Calculated properties

CdSiPSb (space group I212121), keeping the CdSiPAs lattice / B3PW91 / calculated bandgap: 1.49 eV
HfSnS2Se2 (space group Cm), -4.5% [001] uniaxial strain, lateral dimensions fixed / HSE06+D3(BJ) (remark: doubtful) / calculated bandgap: 0.56 eV
K2ScF5 (space group P4/mmm) / r²SCANh / calculated bandgap: 8.27 eV
InPS4 (space group I-4) / DD-RSH-CAM / calculated bandgap: 4.00 eV; vs experimental value: band gap 3.44 eV
InGaTe2S (space group Cm) / HSE06+D3(BJ) / calculated bandgap: 0.96 eV
wolframite-type GaNbO4 / r²SCAN+rVV10 / calculated bandgap: 3.60 eV
Ba3As2P4N8O6 (space group P-1) / DFT-HSE06 / calculated bandgap: 5.35 eV
InAl2P2As (space group I-4m2), (110) plane strained biaxially by -4.5%, remaining dimensions unchanged / DFT (LDA) / calculated bandgap: 1.11 eV
Sr3AsBi (space group Pmmn) / DFT-HSE06 / calculated bandgap: 1.14 eV
HgSnSe (space group P3m1) / PBEsol+D3(BJ) / calculated bandgap: 0.00 eV
Sc6O (space group P-31m), 1 GPa / DFT-HSE06 / calculated bandgap: 0.00 eV
OsHBr6 (space group C2/m) / TPSSh / calculated bandgap: 1.03 eV
CSi3 (space group P-4m2) / DFT-HSE06 / calculated bandgap: 0.00 eV
CaBi2TiO6 (space group R3) / DFT-HSE06 / calculated bandgap: 4.12 eV
Ti3Ir2Pt (space group P4/mmm), +2.4% biaxial strain in the (001) plane, other dimensions held / HISS+SOC / calculated bandgap: 0.00 eV
KAgF2 (space group P63/mmc), +3% (11-20) biaxial strain / DFT-HSE06 / calculated bandgap: 3.58 eV
TaPt2SSe5 (space group P3m1), 1 GPa / r²SCAN+D3(BJ) / calculated bandgap: 0.00 eV
Al3NAs2 (space group I-4m2) / evGW@r²SCAN / calculated bandgap: 1.31 eV
NiPtAl2 (space group P4/mmm), uniaxially strained by +1.6% along [001] / DFT-PBEsol / calculated bandgap: 0.00 eV
Ga5PSb4 (space group R3m), on the lattice of In5PSb4 / DFT-HSE06 / calculated bandgap: 0.00 eV
In2AlGaP3As (space group Cm), -0.5% (010) biaxial strain / DD-r²SCANH / calculated bandgap: 1.94 eV
Ti2CoP (space group Amm2) / DFT-HSE06 / calculated bandgap: 0.00 eV
pseudobrookite-type Al2TiO5, uniaxially strained by +2% along [001] / HISS / calculated bandgap: 5.61 eV
TaTi2C (space group P63/mmc), keeping the TaMo2C lattice / DFT-HSE06 / calculated bandgap: 0.00 eV